r2SCAN predicts that TlLaThN₂ in I4mm, #107 has a volume of 23 Å³/atom.

r²SCAN+rVV10 gives EuCd₂As₂ in P3̄m1, #164 a volume of 25 Å³/atom.

r2SCAN predicts that Mg₄O₃Cl₂ in P3̄m1, #164 has a volume of 13 Å³/atom.

r²SCAN+rVV10 gives TlYTe₄ in P4/nbm, #125 a volume of 33 Å³/atom.

r²SCAN+rVV10 gives Zn2(AsO4)(OH) in Pnnm a volume of 12 Å³/atom. Experiment gives it a volume of 12.06 Å³/atom (diffraction).

r2SCAN gives Hf₅Sn₂N₄ in P3̄m1, #164 a volume of 15 Å³/atom.

r²SCAN+rVV10 gives Tl₂CO₃ (thallium carbonate) in C2/m, #12 a volume of 17 Å³/atom.

PBEsol gives ZrCuSn₂ in P4/nmm, #129 a volume of 20 Å³/atom.

r2SCAN predicts that Cu₂ZnSiS₄ (copper zinc silicon sulfide) in Pc, #7 has a volume of 18 Å³/atom. As measured, Cu2ZnSiS4 (Pmn21) has a volume of 18.26 Å³/atom (296 K, diffraction).

r²SCAN+rVV10 gives Li₂HfBr₆ in P3̄1m, #162 a volume of 26 Å³/atom.

r²SCAN+rVV10 predicts that PbLu2Se4 in Pnma has a volume of 26 Å³/atom.

r²SCAN+U predicts that Ca₂Ni₃O₈ in C2/m, #12 has a volume of 11 Å³/atom.